First-principles data

## Li2ThO3 (space group C2/c, #15)
r2SCAN results
average volume per atom: 14 Å^3/atom

## D022-TiGa3
r²SCAN+rVV10 results
average volume per atom: 15 Å^3/atom
observed: volume 15.67 Å³/atom (diffraction)

## nitronium nitrate (nitrogen pentoxide)
r²SCAN+D4 results
average volume per atom: 12 Å^3/atom
observed: volume 11.89 Å³/atom (diffraction)

## Zr5Pb3Ge (space group P6_3/mcm, #193)
r2SCAN results
average volume per atom: 22 Å^3/atom

## HgAl2O4 (space group Fd-3m, #227)
r2SCAN results
average volume per atom: 11 Å^3/atom

## silver tetrafluoroaurate (space group I4/mcm, #140)
r2SCAN results
average volume per atom: 15 Å^3/atom
observed: volume 15.12 Å³/atom (diffraction)

## Ca3Ni2 (space group I4/mmm, #139)
r2SCAN results
average volume per atom: 27 Å^3/atom

## Cs3BaSbTe (space group P-6m2, #187)
r²SCAN+rVV10 results
average volume per atom: 44 Å^3/atom

## LiBa4Nb3O12 (space group P6_3mc, #186)
r²SCAN+rVV10 results
average volume per atom: 14 Å^3/atom
observed: volume 13.91 Å³/atom (diffraction)

## NaNbO2 (space group P6_3/mmc, #194)
r²SCAN+rVV10 results
average volume per atom: 11 Å^3/atom
observed: volume 11.01 Å³/atom (diffraction)

## Zr2SnN (space group P63/mmc)
r²SCAN+rVV10 results
average volume per atom: 17 Å^3/atom

## Hg2Sb4O5Br4 (space group P2_1/c, #14)
r2SCAN results
average volume per atom: 26 Å^3/atom

## MgGa2As2S4 (space group P-3m1, #164)
r²SCAN+rVV10 results
average volume per atom: 22 Å^3/atom

## Li2RhAl (space group F-43m)
r2SCAN results
average volume per atom: 13 Å^3/atom
observed: volume 13.57 Å³/atom (diffraction)

## OsSbP (space group Pmn2_1, #31)
vdW-DF3-opt2 results
average volume per atom: 18 Å^3/atom

## RhBe3 (space group I4/mmm)
r2SCAN results
average volume per atom: 9 Å^3/atom